Simulation summary

According to rVV10, manganese(II) bromide (P3̄m1) has a formation energy from the elements of -0.73 eV atom⁻¹. As measured, it has a formation enthalpy of -1.2821 eV/atom (298 K).
According to HSE06, wurtzite-derived Zn₂PN₃ has a formation energy from the elements of -0.47 eV atom⁻¹.
At the rVV10 level, dysprosium arsenide (Fm3̄m) shows a formation energy from the elements of -1.50 eV atom⁻¹. In experiments on it, the formation enthalpy is -78.1 kcal/mol, or -1.69 eV/atom (NaCl structure).
According to PET-OMATPES (a learned potential that was trained on r2SCAN), at its own relaxed structure and not DFT's, hexagonal Laves phase LaOs₂ has a formation energy from the elements of -0.12 eV atom⁻¹.
At the PET-OMat (a learned potential that was trained on PBE), at its own relaxed structure and not DFT's level, zinc-blende BeS (F-43m) shows a formation energy from the elements of -1.07 eV atom⁻¹. Experimentally, BeS (F-43m) has a formation enthalpy of -56 kcal/mol (zincblende, 298.15 K, solution calorimetry).
At the revTPSS level, FeB-type hafnium monosilicide shows a formation energy from the elements of -0.95 eV atom⁻¹. Experiment gives it a formation enthalpy of -142 kJ/mol (298 K).
According to r2SCAN, corrected for spin-orbit coupling, SbSBr (Pnma) has a formation energy from the elements of -0.50 eV atom⁻¹.
According to rev-vdW-DF2, L21 Ru₂VGe has a formation energy from the elements of -0.33 eV atom⁻¹.
At the PET-OMat (a learned potential that was trained on PBE), at its own relaxed structure and not DFT's level, ScNi2 (Fd-3m) shows a formation energy from the elements of -0.52 eV atom⁻¹. Measurements on it find a formation enthalpy of -129 kJ/mol, or -0.4457 eV/atom (powder, direct synthesis calorimetry).
According to vdW-DF-cx, rocksalt rubidium bromide (Fm3̄m) has a formation energy from the elements of -1.80 eV atom⁻¹. Experiment gives it a formation enthalpy of -394.6 kJ/mol (cubic, 298 K).
According to BEEF-vdW, rocksalt indium monotelluride has a formation energy from the elements of -0.29 eV atom⁻¹. As measured, InTe (I4/mcm) has a formation enthalpy of -71.2 kJ/mol, or -0.369 eV/atom (298.15 K, direct synthesis in a calorimetric bomb).
At the PBE+D3 level, Cu2Sb (P4/nmm) shows a formation energy from the elements of 0.02 eV atom⁻¹. Experiment gives it a formation enthalpy of -12 kJ/mol (thermochemical compilation).
At the r2SCAN level, LaAl (Cmcm) shows a formation energy from the elements of -0.47 eV atom⁻¹.
At the PBEsol level, weissbergite (TlSbS2) (P-1) shows a formation energy from the elements of -0.33 eV atom⁻¹.
According to RPA, rocksalt cesium hydride (Fm3̄m) (r2SCAN+rVV10 optimized structure) has a formation energy from the elements of -0.28 eV atom⁻¹. When CsH (Fm-3m) is measured, the formation enthalpy is -11.92 kcal/mol (298 K, reaction calorimetry with HCl).
According to RPBE, chalcopyrite silver indium sulfide (I4̄2d) has a formation energy from the elements of -0.42 eV atom⁻¹.
According to revPBE, Ni₂TaAl (Fm3̄m) has a formation energy from the elements of -0.46 eV atom⁻¹.
According to vdW-DF-cx, monoclinic tungsten trioxide (P2₁/c) has a formation energy from the elements of -2.20 eV atom⁻¹. Measurements on it find a formation enthalpy of -842.9 kJ/mol.
According to PBE, gold(III) chloride (P2₁/c) (remark: it relaxed far from the starting structure) has a formation energy from the elements of -0.32 eV atom⁻¹. In experiments on AuCl3 (P21/c), the formation enthalpy is -28.3 kcal/mol (298 K).
According to BLYP, In6S7 (P21/m) has a formation energy from the elements of -0.53 eV atom⁻¹.
At the PBEsol level, BaAl₄Se₇ (Pc) shows a formation energy from the elements of -1.07 eV atom⁻¹.
At the revPBE level, B2 YRh (Pm3̄m) shows a formation energy from the elements of -0.83 eV atom⁻¹. When it is measured, the formation enthalpy is -152 kJ/mol.
According to optB86b-vdW, cesium tetrachlorocuprate (Pnma) has a formation energy from the elements of -1.59 eV atom⁻¹.
At the HSEsol level, Zn2P2S6 (C2/m) shows a formation energy from the elements of -0.53 eV atom⁻¹.
At the optB88-vdW level, AlB2-type hafnium diboride shows a formation energy from the elements of -0.99 eV atom⁻¹. When it is measured, the formation enthalpy is -335.98 kJ/mol (AlB2 type, 298 K).
According to PBEsol, c-zirconium(IV) nitride has a formation energy from the elements of -1.70 eV atom⁻¹.
At the BEEF-vdW, with its ensemble's spread level, ferruccite (sodium tetrafluoroborate) (Cmcm) shows a formation energy from the elements of -3.04 eV atom⁻¹. Experiment gives it a formation enthalpy of -1844.7 kJ/mol (298 K).
At the HSE06 level, tetrahydroxydiboron (P2₁/c) shows a formation energy from the elements of -1.42 eV atom⁻¹. When H4B2O4 (phase not stated) is measured, the formation enthalpy is -1410 kJ/mol (single crystal, 298.15 K, solution reaction calorimetry).
According to LAK, RbTi₂(PO₄)₃ (R3̄c) has a formation energy from the elements of -2.82 eV atom⁻¹.
At the PBEsol level, chromium(III) oxychloride (Pmmn) shows a formation energy from the elements of -1.60 eV atom⁻¹. When it is measured, the formation enthalpy is -566.47 kJ/mol (298 K).
At the LDA level, V₅Ge₃ (I4/mcm) shows a formation energy from the elements of -0.44 eV atom⁻¹. As measured, it has a formation enthalpy of -331.8 kJ/mol (tetragonal, 298 K).
At the LAK level, Nb3Br8 (R-3m) shows a formation energy from the elements of -1.12 eV atom⁻¹.